Calculated properties

With r2SCAN, we obtain for VMnBe4 intermetallic (F-43m) (spin polarization neglected) a bulk modulus of 187 GPa.
Calculations on the magnesium aluminum oxide MgAl2O4 (Imma) with r2SCAN yield a bulk modulus of 211 GPa. Experiment gives MgAl2O4 (Fd-3m) a bulk modulus of 197 GPa (polycrystal, 294 K, impulse excitation).
With r2SCAN, we obtain for the calcium osmium silicide CaOsSi (P4/nmm) a bulk modulus of 71 GPa.
With r2SCAN, we obtain for KC2N3 (R3) a bulk modulus of 60 GPa.
Calculations on HeNiO2 (R-3m) with r2SCAN+rVV10 yield a bulk modulus of 41 GPa.
With r2SCAN, we obtain for the gadolinium indium carbide Gd3InC (Pm-3m) a bulk modulus of 76 GPa.
Calculations on o-LiMnO2 with r2SCAN yield a bulk modulus of 117 GPa.
Calculations on the samarium nickel aluminum germanide Sm3NiAl3Ge2 (P-62m) with r2SCAN yield a bulk modulus of 88 GPa.
Calculations on LiBeN (P4/nmm) with r2SCAN yield a bulk modulus of 133 GPa.
With r2SCAN, we obtain for Tc3Pd intermetallic (P6_3/mmc) a bulk modulus of 275 GPa.
Calculations on the lithium gadolinium silicide LiGdSi (P-62m) with r2SCAN yield a bulk modulus of 62 GPa.
With PBE, we obtain for the scandium tungsten carbide ScWC2 (R-3m) a bulk modulus of 258 GPa.